Simulation summary

| Formula | Symmetry | Case | measured | Method | Calculated band gap Eg [eV] |
|---|---|---|---|---|---|
| α-B3BiO6 | C2 | +1.5% (100) biaxial strain | unstrained B3BiO6 (C2): band gap 4.55 eV (single crystal) | HSE | 5.28 |
| S2W | P63/mmc | -1.2% (0001) biaxial strain | unstrained S2W (P63/mmc): band gap 1.38 eV | GW (G₀W₀@LDA) | 1.40 |